DFT results

Crystal  Symmetry  Case  Method  Remark  Result  observed
Ge2SiN4  Pm  Si_Ge⁰ (site 2 of 4), relative to the pure elements, supercell of 28 atoms  DFT (LDA)  doubtful: it includes the strain energy of another functional's geometry  defect formation energy -2.9 eV  -
AlB2-type chromium diboride  -  (11-20) slab, 4.4 Å thick film  DFT (r2SCAN)  doubtful  work function φ 5.7 eV  CrB2 (P6/mmm): work function 3.36 eV
Hf3ZrN4  Pm-3m  -  SCAN  -  density of states N(E) averaged over approximately E_F ± 0.4 eV 0.293 states/eV per atom  -
tetragonal rutile vanadium dioxide  -  (100) slab, 6.9 Å thick film  DFT-PBE  -  work function φ 5.7 eV  VO2 (P21/c): work function 4.81 eV
theta-tantalum nitride  -  (11-20) slab, 7.4 Å thick film  DFT-PBE  -  work function φ 4.4 eV  TaN (phase not stated): work function 4.3 eV (film, approximate, gate metal)
BeBr2 (beryllium bromide)  Ibam  B_Be, dopant: B, 25%  PBE+D3(BJ)  -  net spin magnetic moment per cell 1 Bohr magnetons  -
Sn2Ge3  Cm  -  GFN1-xTB (tight binding)  -  bulk modulus B 64 GPa  -
TaTiRu2  P4/mmm  (110) surface, 8.7 Å film  DFT-PBE  -  work function φ 4.5 eV  -
Ga3Sc2AlP6  P31m  -  MACE-MPA-0 (machine-learned potential)  -  elastic stiffness constant C44 22.70 GPa; highest zone-center phonon frequency of the computed cell 382.1 cm-1; Poisson's ratio (Hill) 0.341; longitudinal acoustic velocity (polycrystalline average) 5.764 km/s; transverse sound velocity v_t of the polycrystalline aggregate 2.833 km/s; Debye temperature from elastic constants 334.2 K  -
InAlS3  R3c  Sb_S, 1 out of 18  DFT-PBE  -  unit cell dimension a 6.435 angstrom; lattice parameter c 17.60 angstrom; average distance from the dopant site to its 4 nearest neighbors 2.841 angstrom; ΔV/V (per-atom volumes) 4.349 %  -
B1 calcium selenide  -  (110) slab, 8.4 Å thick film  DFT (LDA)  -  calculated lowest direct bandgap 1.911 eV  bulk CaSe (Fm-3m): smallest direct gap 4.9 eV (at an unstated temperature)
wurtzite ZnO  P63mc  (10-10) surface, 11.4 Å film  HSE06@PBE  -  E_vac − E_VBM 7.4 eV  ionisation energy 7.82 eV ((10-10) face)